{"compound": "LaLuO3", "space_group": "P3m1", "method": "PBE", "calculated maximum bandgap in the neighbourhood of the Fermi energy [eV]": 4.194, "calculated E_LUMO − E_HOMO [eV]": 4.194, "lab value": "LaLuO3 (perovskite, Pnma): optical gap 5.6 eV"}
{"compound": "WO3", "space_group": "P4/nmm", "method": "RPBE", "calculated maximum bandgap in the neighbourhood of the Fermi energy [eV]": 0.596, "calculated E_LUMO − E_HOMO [eV]": 0.596, "lab value": "WO3 (P21/c): band gap 2.76 eV"}
{"compound": "HfSe2", "system": "sheet", "method": "revTPSS", "calculated maximum bandgap in the neighbourhood of the Fermi energy [eV]": 0.580, "calculated E_LUMO − E_HOMO [eV]": 0.580}
{"compound": "2H-MoS2", "system": "S(i)^{0} center, 24-atom host supercell", "method": "HSE06", "calculated maximum bandgap in the neighbourhood of the Fermi energy [eV]": 0.976, "calculated E_LUMO − E_HOMO [eV]": 0.976}
{"compound": "MnS", "space_group": "R-3m", "method": "PBEsol", "calculated maximum bandgap in the neighbourhood of the Fermi energy [eV]": 0.349, "calculated E_LUMO − E_HOMO [eV]": 0.349}
{"compound": "Ga3Al3As3SbP2", "space_group": "P31m", "method": "mBJ", "calculated maximum bandgap in the neighbourhood of the Fermi energy [eV]": 1.902, "calculated E_LUMO − E_HOMO [eV]": 1.902}
{"compound": "In3GaTe2Se2", "space_group": "P3m1", "system": "Sb(Te) center (site 1 of 2), substitution level 1/8", "method": "r2SCAN+D3(BJ)", "calculated maximum bandgap in the neighbourhood of the Fermi energy [eV]": 0.243, "calculated E_LUMO − E_HOMO [eV]": 0.000}
{"compound": "ZnS", "space_group": "P3m1", "method": "PBE", "calculated maximum bandgap in the neighbourhood of the Fermi energy [eV]": 2.033, "calculated E_LUMO − E_HOMO [eV]": 2.033, "lab value": "ZnS (β, F-43m): band gap 3.66 eV"}
{"compound": "Al2PSb", "space_group": "P-4m2", "method": "HSE06", "calculated maximum bandgap in the neighbourhood of the Fermi energy [eV]": 1.278, "calculated E_LUMO − E_HOMO [eV]": 1.278}
{"compound": "Sn2S3Se", "space_group": "Ima2", "method": "r2SCAN+rVV10", "calculated maximum bandgap in the neighbourhood of the Fermi energy [eV]": 1.062, "calculated E_LUMO − E_HOMO [eV]": 1.062}
{"compound": "rutile GeO2", "space_group": "P42/mnm", "method": "PBE", "calculated maximum bandgap in the neighbourhood of the Fermi energy [eV]": 1.242, "calculated E_LUMO − E_HOMO [eV]": 1.242, "lab value": "band gap 4.68 eV (rutile, 10 K, optical absorption)"}
{"compound": "SnSi5C6", "space_group": "P3m1", "system": "Bi(Si) center (site 2 of 5), substitution level 1/20", "method": "PBE", "calculated maximum bandgap in the neighbourhood of the Fermi energy [eV]": 0.576, "calculated E_LUMO − E_HOMO [eV]": 0.000}
{"compound": "Mg4S2SeTe", "space_group": "P3m1", "system": "neutral Te-on-Se antisite, 32-atom cell", "method": "HSE06+D3(BJ)", "calculated maximum bandgap in the neighbourhood of the Fermi energy [eV]": 2.220, "calculated E_LUMO − E_HOMO [eV]": 2.220}
{"compound": "InBPSb", "space_group": "R3m", "method": "r2SCAN", "remark": "doubtful", "calculated maximum bandgap in the neighbourhood of the Fermi energy [eV]": 0.798, "calculated E_LUMO − E_HOMO [eV]": 0.798}
{"compound": "Rb4TiSe4", "space_group": "P-43m", "system": "neutral Rb vacancy, 36-atom cell", "method": "HSE06", "calculated maximum bandgap in the neighbourhood of the Fermi energy [eV]": 2.686, "calculated E_LUMO − E_HOMO [eV]": 0.281, "total spin moment ms of the cell [μ_B]": 1, "highest spin moment of any atom [μ_B]": 0.269}
{"compound": "B2Te5", "space_group": "I4/m", "system": "Zn substituting for B, 1 in 8", "method": "PBE+rVV10L", "calculated maximum bandgap in the neighbourhood of the Fermi energy [eV]": 0.834, "calculated E_LUMO − E_HOMO [eV]": 0.000}
{"compound": "MgCd3Zn2Te6", "space_group": "P3m1", "system": "As substituting for Te (site 6 of 6), 1 in 18", "method": "LDA", "calculated maximum bandgap in the neighbourhood of the Fermi energy [eV]": 0.826, "calculated E_LUMO − E_HOMO [eV]": 0.000}
{"compound": "ordered Mg0.75Zn0.25F2", "space_group": "Cmmm", "system": "Zn(Mg)^{0} center (site 1 of 2), 24-atom host supercell", "method": "PBE", "calculated maximum bandgap in the neighbourhood of the Fermi energy [eV]": 5.076, "calculated E_LUMO − E_HOMO [eV]": 5.076}
{"compound": "ordered In0.4Al0.6As", "space_group": "Cm", "system": "S(As) center (site 2 of 3), substitution level 1/15", "method": "rev-vdW-DF2", "calculated maximum bandgap in the neighbourhood of the Fermi energy [eV]": 0.469, "calculated E_LUMO − E_HOMO [eV]": 0.000}
{"compound": "ordered Ge1.5Si1.5N4", "space_group": "P31c", "system": "Sb(Si) center, substitution level 1/6", "method": "PBE+D3(BJ)", "calculated maximum bandgap in the neighbourhood of the Fermi energy [eV]": 1.289, "calculated E_LUMO − E_HOMO [eV]": 0.255}
{"compound": "GeSi2N4", "space_group": "Pm", "system": "v(N)^{0} center (site 6 of 8), 28-atom host supercell", "method": "PBE", "remark": "doubtful: the moment doesn't fit the electron count, so bands are partly filled on this k-mesh", "calculated maximum bandgap in the neighbourhood of the Fermi energy [eV]": 1.611, "calculated E_LUMO − E_HOMO [eV]": 0.000}
{"compound": "ordered Sn0.5Si0.5O2", "space_group": "Cmmm", "method": "PBE", "calculated maximum bandgap in the neighbourhood of the Fermi energy [eV]": 1.786, "calculated E_LUMO − E_HOMO [eV]": 1.786}
{"compound": "4H-SiC", "system": "N(C) center (site 2 of 2), substitution level 1/16", "method": "PBE", "calculated maximum bandgap in the neighbourhood of the Fermi energy [eV]": 1.438, "calculated E_LUMO − E_HOMO [eV]": 0.000, "lab value": "undoped SiC (4H, P63mc): band gap 3.3 eV (indirect)"}
{"compound": "ScGe2SbTe5", "space_group": "P3m1", "system": "In(Ge) center (site 1 of 2), substitution level 1/8", "method": "LDA", "calculated maximum bandgap in the neighbourhood of the Fermi energy [eV]": 0.365, "calculated E_LUMO − E_HOMO [eV]": 0.000}